Computed values

Formula	Space group	System	Theory	Remark	Result	measured
CsNa2SbS4	I-42m	-	r²SCAN	-	m_e* 1.02 mₑ	-
VMoNbS6	Cm	-2% biaxial strain in the (001) plane	HSE06+D3(BJ)	-	N(E) within ~0.2 eV of E_F 0.048 states/eV per atom; total energy per atom referenced to zero strain 12.97 meV/atom; mean biaxial stress (tension positive) -6.461 GPa	-
Zr3S5Te	No. 156	P = 1.5 GPa	LDA	-	N(E) within ~0.2 eV of E_F 0.215 states/eV per atom	-
LuScSe2	No. 123	-	r²SCAN	-	calculated E_g 0.0 eV	-
Cu3As	Pm-3m	-	WC	-	formation enthalpy 0.6 eV/atom	Cu3As (phase not stated): formation enthalpy = -2.8 kcal/mol (298 K)
ScGeTe3	No. 162	-	r2SCAN+rVV10	-	hole effective mass (harmonic mean over directions) 0.270 mₑ	-
LiAgIn2Te4	I-4	on the lattice of LiAgGa2Te4	PBEsol	doubtful	⟨ε_∞⟩ 9.231; long-wavelength refractive index n_∞ averaged over polarisation directions 3.038	-
ordered PbGe0.4Si0.6	No. 44	-	rSCAN	-	N(E) within ~0.2 eV of E_F 0.372 states/eV per atom	-
KCO3	R-3c	-	PBEsol	-	mean atomic volume 18 Å³/atom	KCO3 (P21/c): volume = 15.44 Å³/atom (diffraction)
GaBNSb	No. 156	-	LDA	-	mean atomic volume 15 Å³/atom	-
RbPbH2	C2	-	N12-SX	-	mean atomic volume 30 Å³/atom	-
Zr3GeO8	No. 12	-	DD-r2SCANH	-	calculated E_g 4.7 eV	-